Calculated properties

| Crystal | Space group | System | Method | Remark | Result | experiment |
|---|---|---|---|---|---|---|
| VKCsF<sub>2</sub>Br<sub>4</sub> | I-4m2 | - | HSE06 | - | computed bandgap energy 2.58 eV | - |
| Ga<sub>4</sub>Cu<sub>3</sub>PdBa<sub>2</sub> | P-4m2 | - | WC | - | mean density of states in a window of roughly ±0.2 eV centred on E<sub>F</sub> 0.517 states/eV per atom | - |
| wurtzite InAs | P63mc | +1% uniaxial strain along [0001] | PBE0 | - | computed minimum direct band gap 1.030 eV; E<sub>strain</sub> 0.334 meV per atom; uniaxial tensile stress (negative in compression) 1.054 GPa | InAs (wurtzite, P63mc): band gap 0.44 eV (nanostructure, 300 K, polarized photocurrent spectroscopy) |
| CuPdV<sub>2</sub> | P4/mmm | +4.5% [001]/[110] shear strain | mBEEF | - | mean density of states in a window of roughly ±0.2 eV centred on E<sub>F</sub> 0.812 states/eV per atom; mean Fermi speed 3.342 10⁵ m/s; E<sub>strain</sub> 10.10 meV per atom; σ<sub>shear</sub> 5.491 GPa | - |
| WV<sub>2</sub>S<sub>4</sub>Te<sub>2</sub> | P3m1 | with the lattice vectors of Ta<sub>2</sub>WS<sub>4</sub>Te<sub>2</sub> | HSE06+D3(BJ) | - | mean density of states in a window of roughly ±0.2 eV centred on E<sub>F</sub> 0.197 states/eV per atom; degree of spin polarisation around E<sub>F</sub> 13.39 %; largest local spin magnetic moment μ<sub>spin</sub> 1.367 μB | - |
| ZnCd<sub>3</sub>Te<sub>2</sub>Se<sub>2</sub> | Fmm2 | P1 site ordering, fraction of unlike pairs = 67% | PET-OMAD-S (machine-learned potential) | - | V/N 29.5 Å³/atom | - |
| Al<sub>3</sub>Te<sub>2</sub>Se<sub>2</sub> | C2/m | - | r2SCAN | - | θ<sub>D</sub> from elastic constants 291.1 K | - |
| copper aluminum diselenide | Pmn2<sub>1</sub> | - | PBEsol | - | mean density of states in a window of roughly ±0.2 eV centred on E<sub>F</sub> 0.022 states/eV per atom; Hill shear modulus 26.03 GPa; E<sub>VRH</sub> 69.16 GPa; Poisson's ratio ν<sub>H</sub> in the Hill approximation 0.329; longitudinal wave speed c<sub>L</sub> in a polycrystal 4.611 km/s; transverse acoustic velocity v<sub>T</sub> in polycrystalline form 2.330 km/s | - |
| CoLa | P6<sub>3</sub>/mmc | under biaxial strain of -1% in the (0001) plane | PBEsol | - | element-resolved orbital moment for the most magnetic element 0.028 μB; E<sub>strain</sub> 1.982 meV per atom; mean in-plane normal stress in the tension-positive convention -1.246 GPa | - |
| Sn<sub>2</sub>CoCu<sub>4</sub>Ag | Pmm2 | under biaxial strain of -1% in the (010) plane | optPBE-vdW | - | mean in-plane normal stress in the tension-positive convention -1.459 GPa | - |
| Co2PdPtNi5 | P-1 | P-1 order with 0% unlike pairs | HSE06 | - | net magnetic moment μ 1.01 Bohr magnetons per atom | - |
| Bi<sub>2</sub>Ge<sub>2</sub>O<sub>7</sub> | Fd-3m | - | HSE06 | - | computed minimum direct band gap 4.494 eV | - |
| Sr3Hg2P4 | C2/m | - | PBEsol | - | mean distance d<sub>avg</sub> of the 4 nearest atoms from the Hg site 2.672 Å | - |
| CrMgRbCl<sub>6</sub> | P312 | with the lattice vectors of RbMgCrBr<sub>6</sub> | HSE06 | - | largest local spin magnetic moment μ<sub>spin</sub> 2.995 μB | - |
| FeTlZn<sub>3</sub>O<sub>6</sub> | R3m | - | PET-OMat-S (machine-learned potential) | - | V/N 12.8 Å³/atom | - |
| MgCuAgI4 | Aem2 | - | PET-OMat-S (machine-learned potential) | - | formation energy per atom -0.67 eV per atom | - |
| Al<sub>2</sub>In<sub>3</sub>N<sub>3</sub>Sb<sub>2</sub> | Imm2 | - | PET-OMat-S (machine-learned potential) | without LO-TO splitting | highest phonon wavenumber at q = 0 (without LO–TO splitting) 521 cm^-1 | - |
| Ti<sub>10</sub>Si<sub>6</sub>C | P-31m | - | PET-OMat-S (machine-learned potential) | - | lowest optical-branch frequency at the BZ center (negative for an imaginary mode) 117.4 cm^-1 | - |
| Zn<sub>4</sub>S<sub>2</sub>SeTe | R3m | - | r2SCAN | - | mean density of states in a window of roughly ±0.2 eV centred on E<sub>F</sub> 0.154 states/eV per atom | - |
| Pt<sub>2</sub>MoSe<sub>5</sub>Te | P3m1 | - | r2SCAN+rVV10 | - | formation energy per atom -0.37 eV per atom | - |
| ZrPt6Ag | P4/mmm | - | HSE06 | doubtful: it includes the strain energy of another functional's geometry | formation energy per atom -0.65 eV per atom | - |
| Al<sub>3</sub>Cu<sub>3</sub>MoNb | Pmm2 | -1.2% strain applied along the [001] axis | r2SCAN | - | mean density of states in a window of roughly ±0.2 eV centred on E<sub>F</sub> 0.534 states/eV per atom; E<sub>strain</sub> 0.765 meV per atom; uniaxial tensile stress (negative in compression) -1.207 GPa | - |
| Cd<sub>2</sub>GeSe<sub>4</sub> | Fmm2 | - | PBEsol+D3(BJ) | - | computed bandgap energy 1.24 eV | - |
| Sc8Mn3SnN2 | Amm2 | - | HSE06 | doubtful: it includes the strain energy of another functional's geometry | formation energy per atom -0.55 eV per atom | - |
| ScPbIO6 | P312 | - | MACE-MPA-0 (machine-learned potential) | - | V/N 15.4 Å³/atom | - |
| RuCuSi<sub>2</sub> | P4/mmm | - | r2SCAN | - | mean density of states in a window of roughly ±0.4 eV centred on E<sub>F</sub> 0.370 states/eV per atom | - |
| Sn<sub>3</sub>La<sub>6</sub>Se<sub>2</sub> | I4/mmm | - | PBEsol | - | formation energy per atom -0.88 eV per atom | - |
| C<sub>18</sub>H<sub>14</sub>O<sub>2</sub>S<sub>2</sub> | P-1 | - | LDA | - | computed bandgap energy 0.78 eV | - |
| MnPdRhFe | I-4m2 | - | PET-OMat-S (machine-learned potential) | doubtful: it relaxed to a cell whose proportions differ from the given one's by over 8% | bulk modulus 143 GPa | - |
| Ir<sub>2</sub>MnGe | Fm-3m | - | r2SCAN | - | V/N 14.1 Å³/atom | - |
| GaMoO<sub>2</sub> | R-3m | - | rSCAN | - | mean density of states in a window of roughly ±0.2 eV centred on E<sub>F</sub> 0.338 states/eV per atom; mean Fermi speed 6.272 10⁵ m/s | - |
| TiZrSi<sub>2</sub>Se<sub>2</sub> | P4mm | - | r2SCAN | - | formation energy per atom -1.06 eV per atom | - |